Benchmark for CoZrF6 (R-3)

Volume: calculated: r2SCAN 16.32 Å³/atom; HSE06 16.54 Å³/atom; r2SCAN+rVV10 13.55 Å³/atom; PBEsol 16.14 Å³/atom; HISS 16.46 Å³/atom | measured: 15.07 Å³/atom (diffraction)
Lattice constant c: calculated: PBEsol 13.81 Å | measured: 13.96 Å (LiSbF6 type, low-temperature form, at or below 273 K); 13.982 Å (diffraction)